{"formula": "monoclinic Pt2TaS3Se3", "sg": "Cm", "case": "+2.4% biaxial strain in the (100) plane", "xc": "rev-vdW-DF2", "volume per atom [Å³/atom]": 20.8}
{"formula": "trigonal ZrAs2O6F2", "sg": "P-3m1", "case": "+2.4% uniaxial strain along [0001]", "xc": "rev-vdW-DF2", "volume per atom [Å³/atom]": 15.4}
{"formula": "triclinic C5H12Cl2N4OZn", "sg": "P-1", "case": "at 6 GPa", "xc": "HSE06+D3(BJ)", "volume per atom [Å³/atom]": 8.3, "observed": "C5H12Cl2N4OZn (P-1) at ambient pressure: volume = 11.14 Å³/atom (100 K, diffraction)"}
{"formula": "cubic SnRuLa3", "sg": "Pm-3m", "case": "at 4 GPa", "xc": "DFT (PBEsol)", "volume per atom [Å³/atom]": 29.1}
{"formula": "HfGeSeTe3", "sg": "Cmc21", "xc": "rev-vdW-DF2", "volume per atom [Å³/atom]": 28.6}
{"formula": "Cr2CdC", "sg": "Cm", "case": "spins 120° spiral", "xc": "DFT (PBEsol)", "volume per atom [Å³/atom]": 11.9}
{"formula": "monoclinic Sn4Cu2La3", "sg": "C2/m", "xc": "optB88-vdW", "volume per atom [Å³/atom]": 27.0}
{"formula": "orthorhombic Ta2Se5", "sg": "Cmmm", "xc": "r2SCAN meta-GGA", "volume per atom [Å³/atom]": 28.4}